Calculated properties

Task: estimate the r2SCAN and r2SCAN+rVV10 result for GaSiAsS (space group P3m1, trigonal).
Answer: electronic part of the relative permittivity (ε_el) 7.58, ionic dielectric constant 1.52, refractive index n 2.75, refractive index anisotropy (Δn) 0.517, normal-incidence reflectance below the band gap 0.218 and electronic polarizability 14.7 Å³ per formula unit

Task: estimate the HSE06 result for CsBe2(BO3)F2 (space group R32).
Answer: electronic part of the relative permittivity (ε_el) 2.20, refractive index n 1.48, refractive index anisotropy (Δn) 0.060, normal-incidence reflectance below the band gap 0.038 and electronic polarizability 8.37 Å³ per formula unit
When it is measured, the size of the birefringence is 0.064 (at 400 nm).

Task: estimate the HSE06 result for Cr4OF11 (space group P2, monoclinic).
Answer: electronic part of the relative permittivity (ε_el) 2.96, refractive index n 1.72, refractive index anisotropy (Δn) 0.234, normal-incidence reflectance below the band gap 0.070 and electronic polarizability 17.2 Å³ per formula unit

Task: estimate the HSE06 result for CaNi(SO4)2 (space group C2/m, monoclinic).
Answer: electronic part of the relative permittivity (ε_el) 2.66, refractive index n 1.63, refractive index anisotropy (Δn) 0.023, normal-incidence reflectance below the band gap 0.057 and electronic polarizability 12.4 Å³ per formula unit

Q: What does r2SCAN give for AlGeO3 (space group P-31m, trigonal)?
A: The electronic part of the relative permittivity (ε_el) is 3.30, the ionic dielectric constant is 4.56, the refractive index n is 1.82, the refractive index anisotropy (Δn) is 0.091, the normal-incidence reflectance below the band gap is 0.084 and the electronic polarizability is 6.04 Å³ per formula unit.

Task: estimate the r2SCAN result for Na3ErV2O8 (space group P21/c, monoclinic) (remark: has imaginary modes).
Answer: electronic part of the relative permittivity (ε_el) 3.24, refractive index n 1.80, refractive index anisotropy (Δn) 0.051, normal-incidence reflectance below the band gap 0.082, electronic polarizability 19.3 Å³ per formula unit and maximum polar-mode LO frequency ω_LO 969 1/cm

Task: estimate the HSE06 result for Ca5Zr3F22 (space group P21212, orthorhombic).
Answer: electronic part of the relative permittivity (ε_el) 2.37, refractive index n 1.54, refractive index anisotropy (Δn) 0.029, normal-incidence reflectance below the band gap 0.045 and electronic polarizability 27.3 Å³ per formula unit

Task: estimate the r2SCAN+U and HSE06 result for NiIrF6 (space group R-3).
Answer: electronic part of the relative permittivity (ε_el) 2.85, ionic dielectric constant 1.90, refractive index n 1.69, refractive index anisotropy (Δn) 0.032, normal-incidence reflectance below the band gap 0.065 and electronic polarizability 8.82 Å³ per formula unit

Q: What does r2SCAN+U give for MgNiO3 (space group Pnma) (remark: has imaginary modes)?
A: The electronic part of the relative permittivity (ε_el) is 16.3, the refractive index n is 4.04, the refractive index anisotropy (Δn) is 0.753, the normal-incidence reflectance below the band gap is 0.364, the electronic polarizability is 8.76 Å³ per formula unit and the maximum polar-mode LO frequency ω_LO is 696 1/cm.

Task: estimate the r2SCAN result for Dy2S3 (space group Pnma, orthorhombic).
Answer: electronic part of the relative permittivity (ε_el) 7.32, ionic dielectric constant 10.0, refractive index n 2.71, refractive index anisotropy (Δn) 0.082, normal-incidence reflectance below the band gap 0.212 and electronic polarizability 17.4 Å³ per formula unit
Experimentally, Dy2S3 (γ, Th3P4-defect structure, I-43d) has an electronic permittivity of 7.8.

Q: What does r2SCAN give for LiBeSb (space group P63mc, hexagonal)?
A: The electronic part of the relative permittivity (ε_el) is 11.7, the ionic dielectric constant is 5.19, the refractive index n is 3.43, the refractive index anisotropy (Δn) is 0.123, the normal-incidence reflectance below the band gap is 0.300 and the electronic polarizability is 9.47 Å³ per formula unit.

Q: What does HSE06 give for Zn3BeSe4 (space group P-43m, cubic)?
A: The electronic part of the relative permittivity (ε_el) is 5.92, the refractive index n is 2.43, the refractive index anisotropy (Δn) is 0.000, the normal-incidence reflectance below the band gap is 0.174 and the electronic polarizability is 25.2 Å³ per formula unit.

Q: What does r2SCAN and r2SCAN+rVV10 give for Rb2Hg2PdCl8 (space group C2/m, monoclinic)?
A: The electronic part of the relative permittivity (ε_el) is 3.38, the ionic dielectric constant is 4.31, the refractive index n is 1.84, the refractive index anisotropy (Δn) is 0.170, the normal-incidence reflectance below the band gap is 0.087 and the electronic polarizability is 36.9 Å³ per formula unit.

Q: What does r2SCAN and r2SCAN+rVV10 give for Ga4SnSb2Te (space group I-42m, tetragonal)?
A: The electronic part of the relative permittivity (ε_el) is 15.6, the ionic dielectric constant is 1.80, the refractive index n is 3.96, the refractive index anisotropy (Δn) is 0.030, the normal-incidence reflectance below the band gap is 0.356 and the electronic polarizability is 45.9 Å³ per formula unit.

Q: What does r2SCAN and r2SCAN+rVV10 give for PtP2S6 (space group C2, monoclinic)?
A: The electronic part of the relative permittivity (ε_el) is 8.42, the ionic dielectric constant is 1.02, the refractive index n is 2.90, the refractive index anisotropy (Δn) is 0.888, the normal-incidence reflectance below the band gap is 0.238 and the electronic polarizability is 31.7 Å³ per formula unit.

Task: estimate the HSE06 result for Sr5(AsO4)3Cl (space group P63/m).
Answer: electronic part of the relative permittivity (ε_el) 2.89, refractive index n 1.70, refractive index anisotropy (Δn) 0.001, normal-incidence reflectance below the band gap 0.067 and electronic polarizability 30.4 Å³ per formula unit

Q: What does HSE06 give for Mg3Ni3PdO8 (space group R-3m, rhombohedral)?
A: The electronic part of the relative permittivity (ε_el) is 4.18, the refractive index n is 2.04, the refractive index anisotropy (Δn) is 0.129, the normal-incidence reflectance below the band gap is 0.118 and the electronic polarizability is 18.3 Å³ per formula unit.

Q: What does r2SCAN and r2SCAN+rVV10 give for W3MoSe2S6 (space group P3m1, trigonal)?
A: The electronic part of the relative permittivity (ε_el) is 11.3, the ionic dielectric constant is 0.07, the refractive index n is 3.36, the refractive index anisotropy (Δn) is 1.344, the normal-incidence reflectance below the band gap is 0.293 and the electronic polarizability is 41.5 Å³ per formula unit.

Task: estimate the r2SCAN+U and HSE06 result for Nb2VO6 (space group P42/mnm) (remark: has imaginary modes).
Answer: electronic part of the relative permittivity (ε_el) 7.83, refractive index n 2.80, refractive index anisotropy (Δn) 0.384, normal-incidence reflectance below the band gap 0.224, electronic polarizability 17.2 Å³ per formula unit and maximum polar-mode LO frequency ω_LO 768 1/cm

Q: What does r2SCAN+U and HSE06 give for MnSn2F6 (space group C2/c, monoclinic) (remark: has imaginary modes)?
A: The electronic part of the relative permittivity (ε_el) is 2.65, the refractive index n is 1.63, the refractive index anisotropy (Δn) is 0.038, the normal-incidence reflectance below the band gap is 0.057, the electronic polarizability is 13.8 Å³ per formula unit and the maximum polar-mode LO frequency ω_LO is 487 1/cm.

Task: estimate the r2SCAN result for Ba3Zn6Si4TeO20 (space group C2/m, monoclinic).
Answer: electronic part of the relative permittivity (ε_el) 3.20, ionic dielectric constant 8.54, refractive index n 1.79, refractive index anisotropy (Δn) 0.032, normal-incidence reflectance below the band gap 0.080 and electronic polarizability 45.5 Å³ per formula unit

Task: estimate the HSE06 result for LaBiV2O8 (space group I-4m2).
Answer: electronic part of the relative permittivity (ε_el) 4.34, refractive index n 2.08, refractive index anisotropy (Δn) 0.255, normal-incidence reflectance below the band gap 0.124 and electronic polarizability 22.3 Å³ per formula unit

Task: estimate the HSE06 result for TmBi2O4I (space group P4/mmm, tetragonal).
Answer: electronic part of the relative permittivity (ε_el) 5.66, refractive index n 2.38, refractive index anisotropy (Δn) 0.166, normal-incidence reflectance below the band gap 0.167 and electronic polarizability 21.1 Å³ per formula unit

Task: estimate the r2SCAN and r2SCAN+rVV10 result for BaGa2Te2Se2 (space group Cccm, orthorhombic).
Answer: electronic part of the relative permittivity (ε_el) 6.45, ionic dielectric constant 3.89, refractive index n 2.54, refractive index anisotropy (Δn) 0.478, normal-incidence reflectance below the band gap 0.189 and electronic polarizability 34.7 Å³ per formula unit

Q: What does r2SCAN give for CdBeO2 (space group I-42d, tetragonal)?
A: The electronic part of the relative permittivity (ε_el) is 4.25, the ionic dielectric constant is 7.22, the refractive index n is 2.06, the refractive index anisotropy (Δn) is 0.020, the normal-incidence reflectance below the band gap is 0.120 and the electronic polarizability is 5.14 Å³ per formula unit.

Q: What does r2SCAN give for CdSeO3 (space group Pnma)?
A: The electronic part of the relative permittivity (ε_el) is 3.88, the ionic dielectric constant is 6.80, the refractive index n is 1.97, the refractive index anisotropy (Δn) is 0.119, the normal-incidence reflectance below the band gap is 0.107 and the electronic polarizability is 7.97 Å³ per formula unit.

Q: What does HSE06 give for RuSi2 (space group Cmce, orthorhombic)?
A: The electronic part of the relative permittivity (ε_el) is 16.3, the refractive index n is 4.04, the refractive index anisotropy (Δn) is 0.138, the normal-incidence reflectance below the band gap is 0.364 and the electronic polarizability is 8.34 Å³ per formula unit.

Task: estimate the r2SCAN result for SrHf(PO4)2 (space group C2/m, monoclinic) (remark: has imaginary modes).
Answer: electronic part of the relative permittivity (ε_el) 2.83, refractive index n 1.68, refractive index anisotropy (Δn) 0.023, normal-incidence reflectance below the band gap 0.065, electronic polarizability 15.1 Å³ per formula unit and maximum polar-mode LO frequency ω_LO 1211 1/cm

Task: estimate the HSE06 result for AlH3 (space group R-3c, rhombohedral).
Answer: electronic part of the relative permittivity (ε_el) 4.09, refractive index n 2.02, refractive index anisotropy (Δn) 0.033, normal-incidence reflectance below the band gap 0.114 and electronic polarizability 4.04 Å³ per formula unit

Q: What does r2SCAN give for IrSiS (space group P21/c, monoclinic)?
A: The electronic part of the relative permittivity (ε_el) is 13.2, the ionic dielectric constant is 3.39, the refractive index n is 3.63, the refractive index anisotropy (Δn) is 0.194, the normal-incidence reflectance below the band gap is 0.322 and the electronic polarizability is 9.16 Å³ per formula unit.

Q: What does r2SCAN+rVV10 and PBEsol+U give for AlCrS3 (space group Cmc21)?
A: The electronic part of the relative permittivity (ε_el) is 7.72, the ionic dielectric constant is 2.26, the refractive index n is 2.78, the refractive index anisotropy (Δn) is 0.414, the normal-incidence reflectance below the band gap is 0.222 and the electronic polarizability is 15.9 Å³ per formula unit.

Q: What does PBEsol+U give for Ca2CuRh3O8 (space group Cm, monoclinic)?
A: The electronic part of the relative permittivity (ε_el) is 12.6, the ionic dielectric constant is 4.88, the refractive index n is 3.54, the refractive index anisotropy (Δn) is 1.839, the normal-incidence reflectance below the band gap is 0.313 and the electronic polarizability is 33.2 Å³ per formula unit.